Computed values

[r2SCAN+U] perovskite dysprosium orthoferrite (remark: without LO-TO splitting): highest phonon wavenumber at q = 0 (without LO–TO splitting) = 654 1/cm [observed: highest zone-centre phonon = 639 cm⁻¹ (orthorhombic perovskite, Pnma setting, Raman measurement quoted from earlier work)]
[r²SCAN] orthorhombic ZrCuSi [Pnma]: Zr rms displacement from equilibrium along a, ⟨u_a²⟩^(1/2), at 298 K = 0.058 Å, rms displacement of Zr along the b axis at 298 K = 0.064 Å, square root of the c-axis mean-square displacement (MSD) of Zr at 298 K = 0.063 Å, Cu rms displacement from equilibrium along a, ⟨u_a²⟩^(1/2), at 298 K = 0.088 Å, rms displacement of Cu along the b axis at 298 K = 0.071 Å, square root of the c-axis mean-square displacement (MSD) of Cu at 298 K = 0.071 Å
[r2SCAN+rVV10 and r2SCAN] monoclinic BaSeF [C2/m]: most intense Raman peak = 288 1/cm, area % of the strongest Raman peak = 28, Raman efficiency dS/dΩ of the most intense line = 140 ×10⁻⁹ per cm per sr, Raman efficiency (total) = 500 ×10⁻⁹ per cm per sr, average electronic dielectric constant = 3.94
[HSE06 with spin–orbit coupling] BiSbTe3 [P21/m]: σ/τ (undoped, best-conducting axis, 300 K) = 0.0094 ×10¹⁸ per Ω m s, σ/τ (undoped, best-conducting axis, 600 K) = 0.65 ×10¹⁸ per Ω m s, σ/τ (undoped, best-conducting axis, 900 K) = 3.1 ×10¹⁸ per Ω m s, undoped σ/τ along the second-best conducting axis at 300 K = 0.0075 ×10¹⁸ per Ω m s, undoped σ/τ along the second-best conducting axis at 600 K = 0.47 ×10¹⁸ per Ω m s, undoped σ/τ along the second-best conducting axis at 900 K = 2.1 ×10¹⁸ per Ω m s
[r²SCAN] orthorhombic Li2B3O4F3 [P2_12_12_1]: index of refraction for a-polarized light = 1.373, refractive index for light polarized along the b axis = 1.450, refractive index for light polarized along the c axis = 1.436
[r²SCAN] tetragonal Ca4BiPO [I4mm]: average ħω_LO = 32 meV
[HSE06 with spin–orbit coupling] orthorhombic ZnBeS2 [Pmc2_1], electrons in the conduction band: max. power factor/τ (T = 300 K) = 14 ×10¹⁰ W/(m K² s), max. power factor/τ (T = 600 K) = 49 ×10¹⁰ W/(m K² s), max. power factor/τ (T = 900 K) = 95 ×10¹⁰ W/(m K² s)
[r²SCAN] B2 IrAl [Pm-3m], at 300 K: median MFP of heat-carrying phonons = 86 nm, median heat-carrier speed = 1.9 km/s, median τph (heat carriers) = 29 ps
[r²SCAN] rhombohedral Sr3YRhO6 [R-3c], 300 K: κL along a = 4.7 W/m·K, lattice thermal conductivity along the b axis = 4.7 W/m·K, lattice thermal conductivity along the c axis = 8.5 W/m·K
[r²SCAN] orthorhombic rubidium perbromate [Pnma]: highest polar LO phonon frequency = 931 1/cm
[r²SCAN] A15 Nb3Ir, 300 K: frequency at which the normalised accumulated lattice thermal conductivity reaches 50% = 103 1/cm, frequency at which the normalised accumulated lattice thermal conductivity reaches 90% = 200 1/cm
[r2SCAN+U] monoclinic Li3Ni2SbO6 [C2/m], 300 K: κL along a in a single 100 nm grain = 4.1 W/m·K, single-grain lattice thermal conductivity κl (b axis, 100 nm grain) = 4.0 W/m·K, κL along c in a single 100 nm grain = 2.6 W/m·K
[HSE06 with spin–orbit coupling] orthorhombic TaRhSi [Pnma], hole carriers: max. power factor/τ (T = 300 K) = 0.57 ×10¹⁰ W/(m K² s), max. power factor/τ (T = 600 K) = 0.97 ×10¹⁰ W/(m K² s), max. power factor/τ (T = 900 K) = 1.0 ×10¹⁰ W/(m K² s)
[r2SCAN+rVV10] orthorhombic ScInTe3 [Cmc2_1], 600 K: percentage ratio of third-order to harmonic forces under classical thermal sampling = 30, percentage of the inverse lifetime of heat-carrying phonons due to four-phonon collisions = 19, percentage of lattice thermal conductivity from wave-like tunnelling = 8
[r²SCAN] Ba2Hf3O8 [C2/m]: electronic contribution to the dielectric constant = 3.63, lattice contribution to the permittivity ε_latt = 12.0, RI = 1.90, birefringence = 0.122, sub-bandgap reflectance = 0.097, optical polarizability = 23.8 Å³ per formula unit
[r2SCAN with spin–orbit coupling] orthorhombic rubidium hypophosphite [Pnma], hole carriers (remark: The holes are so heavy that they may hop rather than move in bands, which the calculation assumes): Seebeck coefficient S at T = 600 K and doping concentration 1e+18 cm⁻³ = 806 μV/K, Seebeck coefficient S at T = 600 K and doping concentration 1e+19 cm⁻³ = 607 μV/K, Seebeck coefficient S at T = 600 K and doping concentration 1e+20 cm⁻³ = 408 μV/K, Seebeck coefficient S at T = 600 K and doping concentration 1e+21 cm⁻³ = 205 μV/K
[HSE06 with spin–orbit coupling] orthorhombic Al5O3N3 [Pmm2], electrons in the conduction band: maximum power factor divided by relaxation time at 300 K with a Seebeck coefficient magnitude of at least 100 μV/K = 3.7 ×10¹⁰ W/(m K² s), maximum power factor divided by relaxation time at 600 K with a Seebeck coefficient magnitude of at least 100 μV/K = 16 ×10¹⁰ W/(m K² s), maximum power factor divided by relaxation time at 900 K with a Seebeck coefficient magnitude of at least 100 μV/K = 38 ×10¹⁰ W/(m K² s)
[r²SCAN] cubic VWMo2 [Fm-3m]: electron-phonon resistivity at 300 K = 4 μΩ-cm
[r²SCAN] orthorhombic Cd2GeP4 [Pnma], 600 K: median vg (heat carriers, lowest-κ direction) = 1.6 km/s, median phonon lifetime (heat-carrying modes, minimum-κ direction) = 28 ps
[r²SCAN] PtAsP [P213]: second-order elastic constant C11 = 381 GPa, second-order elastic constant C12 = 66.5 GPa, second-order elastic constant C44 = 93.0 GPa
[r²SCAN] hexagonal YMgIn [P-62m]: high-energy cut-off of the phonon spectrum = 35 meV
[r²SCAN] cubic Bi3Ga5O12 [Ia-3d]: max. phonon frequency = 718 1/cm, average phonon wavenumber = 324 1/cm, first-moment Debye temperature = 622 K, width of the largest phonon bandgap = 39 1/cm, ZPVE = 60.3 meV atom⁻¹, constant-volume specific heat (Cv, 298 K) = 0.339 J/(g K)
[r2SCAN with spin–orbit coupling] cubic TaPtGa [F-43m] (remark: The undoped crystal's own electrons and holes change the coefficient by 10 μV/K or more up to 10¹⁸ per cm³ at 900 K, and the second set's often at heavier doping and lower temperature too. Those values hang on the gap, and on giving electrons and holes the same relaxation time. HSE06 gives these bands a gap of 1.49 eV): S (undoped, 600 K) = -163 μV/K, S (undoped, 900 K) = -123 μV/K
[r2SCAN with spin–orbit coupling] InAsSe3 [Cmc21] (remark: The undoped crystal's own electrons and holes change the coefficient by 10 μV/K or more up to 10¹⁸ per cm³ at 900 K, and the second set's often at heavier doping and lower temperature too. Those values hang on the gap, and on giving electrons and holes the same relaxation time. r2SCAN usually makes a gap too narrow. HSE06 gives these bands a gap of 1.12 eV): S (undoped, 600 K) = -293 μV/K, S (undoped, 900 K) = -212 μV/K